First-principles data

Q: What does PBEsol give for WCo2 (Fd-3m, No. 227)?
A: The formation energy is -0.03 eV per atom.

Task: estimate the WC result for Ag (Fm-3m).
Answer: mean Fermi velocity 14.41 10⁵ m/s, shear modulus (Hill average) 34.01 GPa, Young's modulus (Hill average) 93.03 GPa, elastic constant C11 137.5 GPa, elastic constant C12 106.9 GPa and elastic constant C44 57.52 GPa
In experiments on it, the shear modulus is 30.3 GPa (293 K, isotropic aggregate), the Young's modulus is 83 GPa (bulk reference value), the C11 is 120 GPa (fcc, single crystal, 298 K), the C12 is 90.7 GPa (fcc, single crystal, 298 K, adiabatic) and the C44 is 43.7 GPa (single crystal).

Q: What does PBE give for Bi3N5 (Imm2)?
A: The formation energy is 1.47 eV per atom.

Task: estimate the PBEsol result for BaSrF4 (P4/nmm) (+0.5% biaxial strain in the (001) plane).
Answer: volume 17.7 Å³ per atom

Q: What does RPBE+D3(BJ) give for Sn3S2Se4 (R3, No. 146) (external pressure of 1.5 GPa)?
A: The computed smallest direct gap is 0.865 eV.

Task: estimate the PBE result for In4BrSe2S (Cm, No. 8).
Answer: density 5.066 g/cm³, mean distance to the nearest neighbour 2.792 Å, lattice constant a 11.57 Å, lattice constant b 6.960 Å, lattice constant c 8.263 Å and β of the conventional cell 134.1 °

Q: What does r²SCAN give for Mg2GeSiO6 (R3)?
A: The lattice constant a is 4.842 Å, the lattice constant c is 13.62 Å, the density is 4.417 g/cm³ and the mean distance to the nearest neighbour is 1.847 Å.

Task: estimate the LDA result for MgCdF4 (Cmmm, No. 65) (ε_biax = +3% in the (010) plane, all other strains zero).
Answer: lowest optical phonon at the zone centre (negative if imaginary) 67.54 cm⁻¹

Q: What does AM05 give for cassiterite (SnO2) ((110) plane strained biaxially by -2%)?
A: The lowest optical phonon at the zone centre (negative if imaginary) is 69.88 cm⁻¹.

Task: estimate the LDA result for In2Te5 (I4/m, No. 87).
Answer: bulk modulus 23 GPa

Task: estimate the LDA result for HfN (P-6m2) (at 5 GPa) (remark: doubtful).
Answer: mean Fermi velocity 3.560 10⁵ m/s

Task: estimate the HSE03 result for ZrVS4 (P-6m2).
Answer: net magnetic moment 0.18 μB per atom

Q: What does PBE+D3(BJ) give for NbV2ReS8 (P3m1, No. 156)?
A: The volume is 17.1 Å³ per atom.

Task: estimate the LDA result for 2H-GaSb.
Answer: volume 27.7 Å³ per atom

Task: estimate the LDA result for CdZn3O4 (P3m1).
Answer: volume 12.4 Å³ per atom

Q: What does AM05 give for ZnCdSi (Fmmm)?
A: The density of states within about 0.2 eV of the Fermi level is 0.424 states/eV per atom.

Task: estimate the SevenNet-l3i5 (machine-learned potential) result for MnFe2Al (I4/mmm, No. 139).
Answer: formation energy -0.24 eV per atom

Q: What does HSE06@PBE give for WMoO6 (P4mm, No. 99)?
A: The computed band gap is 1.78 eV.

Q: What does PBE+D3(BJ) give for Cd2SSe (P3m1, No. 156) ((0001) plane strained biaxially by -2.4%)?
A: The volume is 26.0 Å³ per atom.

Task: estimate the PET-OMat-S+D3(BJ) (machine-learned potential) result for hexagonal Y2O3 (P-3m1, No. 164).
Answer: volume 13.5 Å³ per atom
As measured, Y2O3 (Ia-3) has a volume of 14.87 Å³/atom (diffraction).

Task: estimate the RPBE result for CrFeO3 (R-3, No. 148) (remark: doubtful: it includes the strain energy of another functional's geometry).
Answer: formation energy -1.61 eV per atom

Task: estimate the PW91 result for MoW2 (Fmmm, No. 69).
Answer: density of states within about 0.2 eV of the Fermi level 0.496 states/eV per atom

Q: What does GFN1-xTB (tight binding) give for WNb2ReS8 (Pmm2) (-1% biaxial strain in the (001) plane) (remark: doubtful: it relaxed to a cell whose proportions differ from the given one's by over 8%)?
A: The volume is 15.8 Å³ per atom.

Task: estimate the PBEsol result for Cu4Zn4AsP3 (P-43m, No. 215).
Answer: density of states within about 0.4 eV of the Fermi level 0.095 states/eV per atom